- intermetallic TiMnIrPd (P4_2/mmc, No. 131): PET-OMat-S (machine-learned potential) (remark: without LO-TO splitting) top optical phonon 278 cm⁻¹
- intermetallic Ti4FeAl5 (P4/mmm, No. 123): DFT (LDA) density of states within about 0.2 eV of the Fermi level 0.925 states/eV per atom
- Sb2Se3 (R-3m, No. 166), at 2 GPa: hybrid DFT (HSE06) (remark: doubtful) density of states within about 0.2 eV of the Fermi level 0.424 states/eV per atom
- Ge2H4O2SSe (Pc), at 2 GPa: GAM mean electron mass 0.68 electron masses
- YC2 (yttrium carbide) (C2/c, No. 15): PET-OMat-S (machine-learned potential) volume 14.1 Å³ per atom [lab value: YC2 (I4/mmm): volume 13.95 Å³/atom (diffraction)]
- ZrS (zirconium sulfide) (P4/nmm, No. 129), -1% axial strain in the [100] direction: DFT (r2SCAN) density of states within about 0.2 eV of the Fermi level 0.647 states/eV per atom, mean Fermi velocity 4.701 10⁵ m/s, energy relative to the unstrained cell 0.457 meV/atom, uniaxial stress, positive in tension -0.825 GPa
- SrO2 (strontium oxide) (Pnma, No. 62), at 10 GPa: DFT-PBEsol density 5.273 g/cm³, mean distance to the nearest neighbour 1.735 Å, shortest distance from O to its first shell of neighbours 1.458 Å, longest distance from O to its first shell of neighbours 1.458 Å, change in volume -26.72 % [lab value: SrO2 (tetragonal, I4/mmm) at ambient pressure: density 4.78 g/cm³ (298 K)]
- Mg3TeSe2 (Immm, No. 71), +1% isotropic strain within the (010) plane: RS-DDH calculated smallest direct gap 1.575 eV
- MnP-type PdSi (Pnma): DFT (r2SCAN) lattice constant a 5.575 Å, lattice constant b 3.465 Å, lattice constant c 6.128 Å, density 7.548 g/cm³, mean distance to the nearest neighbour 2.437 Å, shortest distance from Pd to its first shell of neighbours 2.437 Å [lab value: a = 5.65, b = 3.4, c = 6.15 Å (powder, X-ray diffraction, on the paper's own axes), density 7.693 g/cm³ (MnP type, X-ray density)]
- Sr6SnO8 (strontium tin oxide) (Fm-3m, No. 225): DFT (r2SCAN) elastic constant C44 51.48 GPa, Poisson's ratio (Hill average) 0.250, longitudinal speed of sound in a polycrystal 5.835 km/s, transverse speed of sound in a polycrystal 3.370 km/s, elastic Debye temperature 429.4 K
- intermetallic HfCuGa (P-62m, No. 189): hybrid DFT (HSE06) energy of formation -0.41 eV per atom
- RbBeP (rubidium beryllium phosphide) (P6_3/mmc, No. 194): PBEsol+D3 energy of formation -0.40 eV per atom
- AgC2N3 (Cmcm), +2% uniaxial strain along [001]: DFT (r2SCAN) mean electron mass 0.43 electron masses
- MnPtNi2N (P4/mmm), spins up-up-down: WC calculated band gap 0.00 eV
- C2Cl16Si6 (P-1, No. 2): DD-RSH-CAM calculated smallest direct gap 7.931 eV
- intermetallic Ru2RhNi2Al5 (R-3m, No. 166): r²SCAN-L calculated band gap 0.00 eV
- intermetallic Ag3Ru4 (R-3m, No. 166), +2% (0001) biaxial strain, out-of-plane dimension fixed: TM density of states within about 0.2 eV of the Fermi level 0.994 states/eV per atom
- LaNbB4 (lanthanum niobium boride) (P6/mmm, No. 191): PET-OMat-S (machine-learned potential) elastic constant C44 228.0 GPa, Poisson's ratio (Hill average) 0.114, longitudinal speed of sound in a polycrystal 8.649 km/s, transverse speed of sound in a polycrystal 5.710 km/s, elastic Debye temperature 830.0 K
- Au2Co2TeO6 (C2/m): OFR2 (remark: doubtful: the gap is so narrow that the bands may be crossed or inverted) calculated band gap 0.11 eV
- ScAg5As (scandium silver arsenide) (P4/mmm, No. 123): DFT-PBEsol lowest optical phonon at the zone centre (negative if imaginary) 73.25 cm⁻¹
- Co4Al3Ge (Pmmm): DFT-PBEsol density of states within about 0.2 eV of the Fermi level 0.525 states/eV per atom, spin polarisation near the Fermi level 46.53 %, largest spin moment on one atom 0.429 μB, magnetocrystalline anisotropy (positive for an easy axis) -0.001 meV/atom, magnetocrystalline anisotropy per volume (positive for an easy axis) -0.011 MJ/m³, orbital moment of the most magnetic element 0.014 μB
- SnHg3S4 (tin mercury sulfide) (Amm2, No. 38): DFT-PBEsol density of states within about 0.4 eV of the Fermi level 0.207 states/eV per atom, energy relative to the I-42m order 11.23 meV/atom
- Pd5AgSe (palladium silver selenide) (P4/mmm, No. 123): optB88-vdW (remark: doubtful: it includes the strain energy of another functional's geometry) energy of formation -0.10 eV per atom
- Sr3Ta2ZrO9 (strontium tantalum zirconium oxide) (P-3m1, No. 164): DFT-PBEsol elastic constant C33 258.4 GPa, elastic constant C44 117.3 GPa, Poisson's ratio (Hill average) 0.307, longitudinal speed of sound in a polycrystal 6.423 km/s, transverse speed of sound in a polycrystal 3.388 km/s, elastic Debye temperature 475.6 K